{"compound": "PbSnGe2", "space_group": "P-4m2, #115", "system": "biaxially strained by -1% in the (110) plane", "method": "MACE-MPA-0 (machine-learned potential)", "atomic volume [A^3/atom]": 30}
{"compound": "PbZnCd3SeTe4", "space_group": "C222, #21", "system": "fixed Cd3ZnHgSeTe4 cell", "method": "r²SCAN", "electron band mass [m_e]": 0.20}
{"compound": "AgK5Se3", "space_group": "P-62m, #189", "method": "PET-OMat-S (machine-learned potential)", "lowest zone-center optical phonon frequency (negative if imaginary) [cm^-1]": 25.26}
{"compound": "Au2CdSnS4", "space_group": "I-42m", "method": "PET-OMat-S+D3(BJ) (machine-learned potential)", "lowest zone-center optical phonon frequency (negative if imaginary) [cm^-1]": -36.27}
{"compound": "Zr2In3Al3", "space_group": "P-4m2", "system": "+1.5% uniaxial strain along [001]", "method": "PET-OMAD-S (machine-learned potential)", "atomic volume [A^3/atom]": 19}
{"compound": "SnGeSe2", "system": "sheet, uniaxial ε = +2% along the shortest lattice translation", "method": "MACE-MPA-0 (machine-learned potential)", "elastic strain energy [meV atom⁻¹]": 0.803, "uniaxial stress (tension positive) [N/m]": 0.275}
{"compound": "GaCr4B2C", "space_group": "P6_3/mmc, #194", "method": "GGA-PBE", "atomic volume [A^3/atom]": 10}
{"compound": "TiSiC2", "space_group": "P3m1, #156", "system": "P3m1-ordered, unlike-pair fraction 25%", "method": "GGA-PBE", "remark": "doubtful: it includes the strain energy of another functional's geometry", "relative energy vs. P63mc ordering [meV atom⁻¹]": -35.82}
{"compound": "Pd8PI", "space_group": "P-4", "system": "+2% uniaxial strain along [110]", "method": "GGA-PBE", "atomic volume [A^3/atom]": 17}
{"compound": "ZnCa3O4", "space_group": "Pm-3m, #221", "method": "r²SCAN", "direction-averaged hole mass mh (harmonic mean) [m_e]": 1.085, "ΔE (vs. Imm2 phase) [meV atom⁻¹]": -55.11}
{"compound": "Pt", "method": "GGA-PBE", "electronic DOS in a window of about ±0.2 eV centered on the Fermi energy [states/eV per atom]": 1.886, "average electron speed at the Fermi level [10⁵ m/s]": 4.082, "arithmetic mean of the Voigt and Reuss shear moduli [GPa]": 56.80, "polycrystalline Young's modulus (Hill) [GPa]": 158.2, "second-order elastic constant C11 [GPa]": 302.3, "second-order elastic constant C12 [GPa]": 216.5, "experiment": "shear modulus 64.1 GPa, Young's modulus 173 GPa (293 K, 99.9% Pt), C11 348.7 GPa (single crystal, 300 K, inelastic X-ray scattering), C12 250.7 GPa (single crystal, 300 K)"}
{"compound": "RbKMnF4", "space_group": "I4mm", "system": "+3% biaxial strain in the (100) plane", "method": "GGA-PBE", "remark": "doubtful", "calculated energy band gap [eV]": 1.3}
{"compound": "PtNiPdFe", "space_group": "P4/mmm, #123", "system": "biaxially strained by +1.2% in the (001) plane", "method": "GGA-PBEsol", "net magnetization [Bohr magnetons per atom]": 1.1}
{"compound": "SiGe", "space_group": "Imm2, #44", "system": "biaxially strained by +0.5% in the (010) plane", "method": "GGA-PBEsol", "atomic volume [A^3/atom]": 21}
{"compound": "body-centered cubic Ti", "method": "GFN1-xTB (tight binding)", "atomic volume [A^3/atom]": 18, "experiment": "volume 17.68 Å³/atom (298 K, diffraction)"}
{"compound": "ZnMg2O3", "space_group": "Immm, #71", "system": "biaxially strained by -0.8% in the (010) plane", "method": "PET-OMAD-S (machine-learned potential)", "elastic strain energy [meV atom⁻¹]": 1.226, "half-trace of the in-plane stress tensor (compression negative) [GPa]": -2.596}
{"compound": "HgPbS2", "space_group": "P3m1, #156", "method": "PW91", "direction-averaged hole mass mh (harmonic mean) [m_e]": 0.662}
{"compound": "ZrWMo", "space_group": "Imma", "system": "-0.5% biaxial strain in the (001) plane", "method": "EAM (force field)", "elastic strain energy [meV atom⁻¹]": 1.022, "half-trace of the in-plane stress tensor (compression negative) [GPa]": -1.796}
{"compound": "PdCo3", "space_group": "Imm2, #44", "system": "uniaxial strain ε = -3% along [100]", "method": "GGA-PBEsol", "electronic DOS in a window of about ±0.2 eV centered on the Fermi energy [states/eV per atom]": 0.905, "average electron speed at the Fermi level [10⁵ m/s]": 3.342, "spin polarization near EF [%]": -69.60, "maximum local spin moment [μ_B]": 1.733, "elastic strain energy [meV atom⁻¹]": 11.37, "tension-positive uniaxial stress [GPa]": -10.71}
{"compound": "TiHfS4", "space_group": "R-3m, #166", "method": "GGA-PBEsol", "heat of formation [eV/atom]": -1.2}
{"compound": "Al3InO6", "space_group": "Cm, #8", "method": "GGA-PBE", "lattice parameter a [Å]": 12.40, "b-axis length [Å]": 3.069, "length of lattice vector c [Å]": 5.863, "D_calc [g/cm³]": 4.451, "average distance from each atom to its closest neighbor [Å]": 1.833, "conventional unit-cell parameter β [deg]": 102.8}
{"compound": "AlHgEu2", "space_group": "Fm-3m, #225", "method": "r²SCAN", "atomic volume [A^3/atom]": 28}
{"compound": "CdPbO2", "system": "sheet, -2% biaxial strain in its plane", "method": "PBE+D3", "remark": "doubtful", "ionization energy [eV]": 4.0}
{"compound": "In2Al2N3Sb", "space_group": "P3m1", "system": "-3% biaxial strain in the (0001) plane", "method": "r²SCAN+D3(BJ)", "lattice parameter a [Å]": 3.115, "length of lattice vector c [Å]": 14.79, "D_calc [g/cm³]": 5.979, "average distance from each atom to its closest neighbor [Å]": 2.050, "min. In–1NN distance [Å]": 2.048, "maximum distance from In to its first-shell neighbors [Å]": 2.222}
{"compound": "Sn7C", "space_group": "P3m1", "method": "TPSS", "remark": "doubtful: it includes the strain energy of another functional's geometry", "heat of formation [eV/atom]": 0.5}
{"compound": "NaGaSe2", "space_group": "I4/mcm", "system": "on the lattice of NaGaTe2", "method": "r²SCAN", "remark": "without LO-TO splitting", "ω_max(Γ) [cm^-1]": 254}
{"compound": "AlScN2", "space_group": "P3m1, #156", "system": "uniaxial strain ε = -2.4% along [11-20]", "method": "GW (G0W0 from PBEsol)", "calculated energy band gap [eV]": 4.3}
{"compound": "PtCuAl2", "space_group": "P2/m", "system": "+3% biaxial strain in the (001) plane", "method": "r²SCAN", "electronic DOS in a window of about ±0.2 eV centered on the Fermi energy [states/eV per atom]": 0.319, "average electron speed at the Fermi level [10⁵ m/s]": 7.633}
{"compound": "Al2NiTi", "space_group": "Fm-3m, #225", "method": "GGA-PBE", "net magnetization [Bohr magnetons per atom]": 0.2}
{"compound": "SnNF", "space_group": "F-43m, #216", "method": "GGA-PBEsol", "remark": "doubtful", "atomic volume [A^3/atom]": 12}
{"compound": "PdPtSi", "space_group": "P3m1, #156", "system": "+4.5% shear deformation between [1-100] and [0001]", "method": "GGA-PBE", "average distance from each atom to its closest neighbor [Å]": 2.429, "min. Pt–1NN distance [Å]": 2.402, "maximum distance from Pt to its first-shell neighbors [Å]": 2.498}
{"compound": "In2O3", "space_group": "P3121", "method": "GGA-PBEsol", "remark": "doubtful: the gap is so narrow that the bands may be inverted", "direction-averaged hole mass mh (harmonic mean) [m_e]": 1.960}